Simulation summary

trigonal Au3Pd2Cu2Al2 (space group P3m1) (uniaxial strain ε = +0.75% along [0001]) was studied in EAM (force field), where its volume equals 15.6 Å³ per atom.

When CuAu3 (Pm-3m) is measured, the volume is 15.76 Å³/atom (diffraction). Within PBE, CuAu3 (space group Pm-3m) is found to have a volume of 16.7 Å³ per atom.

rhombohedral PbSnSeTe (space group R3m) (-3.6% isotropic strain within the (0001) plane) was studied in LDA, where its volume equals 27.9 Å³ per atom.

Within PET-OMAD-S+D3(BJ) (machine-learned potential), cubic Cs2RbYCl6 (space group Fm-3m) is found to have a volume of 34.6 Å³ per atom.

Within PBEsol, rhombohedral InAlO3 (space group R3c) (+2.25% isotropic strain within the (0001) plane) is found to have a volume of 10.5 Å³ per atom.

orthorhombic Co3NiSi8 (space group Cmmm) (at p = 5 GPa) was studied in PBEsol, where its volume equals 12.3 Å³ per atom.

TiPt2NiSi4 (space group Pm) was studied in PBE, where its volume equals 14.8 Å³ per atom.

Within SevenNet-l3i5 (machine-learned potential), rhombohedral ScYAg6 (space group R-3m) is found to have a volume of 20.0 Å³ per atom.

YSc2N3 (space group P-3m1) was studied in PET-OMat-S (machine-learned potential), where its volume equals 12.6 Å³ per atom.

In experiments on unstrained Mg3Sb2 (P-3m1), the volume is 26.18 Å³/atom (diffraction). Within r2SCAN, alpha-Mg3Sb2 (-2.25% isotropic strain within the (0001) plane) is found to have a volume of 25.3 Å³ per atom.

Within SevenNet-l3i5+D3(BJ) (machine-learned potential), Zr2FeSe2S2 (space group Cm) (+0.5% biaxial strain in the (001) plane) is found to have a volume of 19.9 Å³ per atom.

Ti7V (space group P-6m2) (-1% biaxial strain in the (0001) plane) was studied in MACE-MPA-0 (machine-learned potential), where its volume equals 16.7 Å³ per atom.

Within PBE, Si5Ge3Sn2 (space group R3m) (+1.5% biaxial strain in the (0001) plane) is found to have a volume of 24.8 Å³ per atom.

When InSb (F-43m) is measured, the volume is 34.12 Å³/atom (diffraction). Within r2SCAN, rock-salt InSb (space group Fm-3m) is found to have a volume of 28.2 Å³ per atom.

As measured, Bi2O2Se (I4/mmm) has a volume of 18.49 Å³/atom (diffraction). Within PBEsol+D3(BJ), Bi2O2Se (space group I4/mmm) is found to have a volume of 18.0 Å³ per atom.

Within PBE+D3(BJ), hexagonal HfS2 (space group P63mc) (remark: doubtful) is found to have a volume of 21.8 Å³ per atom.

Pb3S2Se (space group Cmmm) was studied in PBE (remark: doubtful: the cells may differ in a second way, such as a distortion that only some of them made, so their differences needn't come from the stated change), where its volume equals 28.1 Å³ per atom.

As measured, BaMnO3 (P63/mmc) has a volume of 13.54 Å³/atom (diffraction). 2H-BaMnO3 (space group P63/mmc) was studied in PET-OMat-S (machine-learned potential), where its volume equals 14.4 Å³ per atom.

monoclinic ordered Ge0.3Si0.7 (space group Cm) (-2% isotropic strain within the (100) plane) was studied in PBE, where its volume equals 20.8 Å³ per atom.

Within r²SCAN+rVV10, cubic YCl (space group F-43m) is found to have a volume of 29.6 Å³ per atom.

Experimentally, SrZrO3 (Pnma) has a volume of 13.79 Å³/atom (diffraction). Within r2SCAN, cubic SrZrO3 (space group Pm-3m) is found to have a volume of 14.3 Å³ per atom.

Within PET-OMat-S (machine-learned potential), orthorhombic RuCo2PdSi8 (space group Pmmm) (at p = 4 GPa) is found to have a volume of 13.8 Å³ per atom.

Within PBE, trigonal FePd2 (space group P-3m1) is found to have a volume of 14.5 Å³ per atom.

cubic Rb2AgAsI6 (space group Fm-3m) (at p = 2 GPa) was studied in PET-OMAD-S (machine-learned potential), where its volume equals 35.5 Å³ per atom.